{"formula": "BaNiPF", "sg": "P4/nmm, tetragonal", "case": "+0.8% biaxial strain parallel to (001)", "xc": "r²SCAN+SOC", "average volume per atom [Å^3/atom]": 18.9}
{"formula": "CoNi2Ga", "sg": "P4/mmm", "xc": "TM", "average volume per atom [Å^3/atom]": 11.1}
{"formula": "BaS3", "sg": "Aea2, orthorhombic", "case": "+1.2% uniaxial strain parallel to [010]", "xc": "LDA", "average volume per atom [Å^3/atom]": 26.0, "measured": "unstrained BaS3 (P21212): volume 24.16 Å³/atom (diffraction)"}
{"formula": "CsLiNiF6", "sg": "P312, trigonal", "xc": "PBEsol+U", "average volume per atom [Å^3/atom]": 15.9}
{"formula": "CaAg2Se4", "sg": "I41/a", "xc": "r²SCAN", "average volume per atom [Å^3/atom]": 24.6}
{"formula": "BiSbO3", "sg": "Pna2_1, orthorhombic", "case": "-3% uniaxial strain parallel to [100]", "xc": "r²SCAN", "average volume per atom [Å^3/atom]": 17.5}
{"formula": "GeC", "sg": "Imm2, orthorhombic", "xc": "GFN1-xTB (tight binding)", "average volume per atom [Å^3/atom]": 12.8}
{"formula": "CsPbAlCl6", "sg": "P312, trigonal", "xc": "LDA", "average volume per atom [Å^3/atom]": 31.6}